DFT results

According to LDA, tetragonal ordered GaP0.25As0.5Sb0.25 (P-4m2) has a formation energy per atom of -0.3 eV per atom.

At the r2SCAN+SOC level, rhombohedral Al2H6Ra (R3m) shows a formation energy per atom of -0.1 eV per atom.

At the PBEsol level, orthorhombic Li2NaRh3Sn3Zr3 (Imm2) shows a formation energy per atom of -0.7 eV per atom.

At the r2SCAN level, orthorhombic C2MoN2Nb3 (Pmm2) shows a formation energy per atom of -0.7 eV per atom.

According to PBEsol, orthorhombic CdO3Sn has a formation energy per atom of -1.5 eV per atom.

According to PBEsol, triclinic FeO7P2Zn (P1) has a formation energy per atom of -1.9 eV per atom.

According to rVV10, trigonal ordered Ti0.5Zr0.5S0.5Se1.5 (P3m1) has a formation energy per atom of -1.1 eV per atom.

According to LDA, K2GaAlO4 (I-4) has a formation energy per atom of -2.5 eV per atom.

According to LAK, orthorhombic Ni5PdTi2 (C222) (remark: doubtful: it includes the strain energy of another functional's geometry) has a formation energy per atom of -0.3 eV per atom.

At the r2SCAN+rVV10 level, trigonal ordered Zr0.25Ti0.75S1.75Se0.25 (P3m1) shows a formation energy per atom of -1.6 eV per atom.

At the LDA level, Ta3W2Mo (P4/mmm) (remark: doubtful: it includes the strain energy of another functional's geometry) shows a formation energy per atom of -0.1 eV per atom.

At the PBEsol level, ZnBi2TiO6 (R3) shows a formation energy per atom of -1.9 eV per atom.

According to HSE06, tetragonal O4RhTa (I41md) (remark: doubtful: it includes the strain energy of another functional's geometry) has a formation energy per atom of -2.1 eV per atom.

At the HSE06 level, HfNiAg (I4mm) (remark: doubtful: it includes the strain energy of another functional's geometry) shows a formation energy per atom of -0.2 eV per atom.

According to WC, rhombohedral CdPb3STe3 (R3m) (remark: doubtful: it includes the strain energy of another functional's geometry) has a formation energy per atom of -0.4 eV per atom.

At the BLYP level, monoclinic Cl5F3Pd2 (Cm) (remark: doubtful: it includes the strain energy of another functional's geometry) shows a formation energy per atom of -0.6 eV per atom.

According to PBEsol, Cu3Si2 (C2/m) has a formation energy per atom of 0.0 eV per atom.

At the r2SCAN level, tetragonal Ge2LaNiSn (I4mm) shows a formation energy per atom of -0.6 eV per atom.

At the PBEsol level, rhombohedral IrNd6O12 (R-3) (remark: doubtful) shows a formation energy per atom of -3.0 eV per atom.

According to PBEsol, trigonal CSi3Ta8 (P-3m1) has a formation energy per atom of 0.0 eV per atom.

According to optB88-vdW, ScCu2Al (Fm-3m) has a formation energy per atom of -0.5 eV per atom.

At the HSE06 level, YBiO2F2 (P-4m2) (remark: doubtful: it includes the strain energy of another functional's geometry) shows a formation energy per atom of -2.9 eV per atom.

In experiments on AlPt3 (P4/mbm), the formation enthalpy is -280 kJ/mol (quoted from the de Boer 1988 and Pretorius 1991 compilations). At the r2SCAN level, hexagonal AlPt3 (P-6m2) shows a formation energy per atom of -0.5 eV per atom.

At the GAM level, tetragonal Ga2MgSc3 (P4/mmm) shows a formation energy per atom of -0.4 eV per atom.

At the PBEsol level, CsHTe3 (P21) shows a formation energy per atom of -0.3 eV per atom.

According to r2SCAN, orthorhombic ordered Ba0.75Ca0.25S (Cmmm) has a formation energy per atom of -2.4 eV per atom.

According to PBEsol, Ca2In4Si3Ge (Cm) has a formation energy per atom of -0.2 eV per atom.

According to HSE06, orthorhombic AlLaZn (Imma) (remark: doubtful: it includes the strain energy of another functional's geometry) has a formation energy per atom of -0.5 eV per atom.

At the PET-OMAD-S (machine-learned potential) level, In3GaAs2P2 (Pmm2) shows a formation energy per atom of -0.2 eV per atom.

According to optB88-vdW, Sn7Ge6PbSi2 (Pm) (remark: doubtful: it includes the strain energy of another functional's geometry) has a formation energy per atom of 0.1 eV per atom.

At the r2SCAN+D3(BJ) level, Sc3SbSe2Te4 (R3m) shows a formation energy per atom of -1.2 eV per atom.

According to PET-MAD-S 1.6 (machine-learned potential), trigonal Bi2Cd2Ra (P-3m1) has a formation energy per atom of -0.5 eV per atom.